crystal & space group & system & measured & method & result \\
\hline
trigonal Zr27O49 & P3m1, trigonal & +0.8% biaxial strain in the (11-20) plane & - & MACE-MPA-0 (machine-learned potential) & strain-induced change in total energy 1.267 meV per atom; direction-averaged in-plane stress σip (positive for tension) 2.087 GPa \\
BeTe & F-43m & -2.4% uniaxial strain along [110] & - & GLLB-SC & me* 0.36 m0 \\
cubic HF & Fm-3m, cubic & at 1.5 GPa & - & HSE06 hybrid DFT & calculated Eg (direct) 5.147 eV; median ħω of optical transitions 10.30 eV \\
wurtzite LiBr & P63mc & at 4.5 GPa & LiBr (Fm-3m) at ambient pressure: volume 20.81 Å³/atom (diffraction) & DFT-LDA & mean atomic volume 20.0 Å³/atom \\